According to MS2, NaYS2 in P-3m1, No. 164 has an average volume per atom of 23 Å^3/atom. Measurements on NaYS2 (R-3m) find a volume of 22.49 Å³/atom (302 K, diffraction).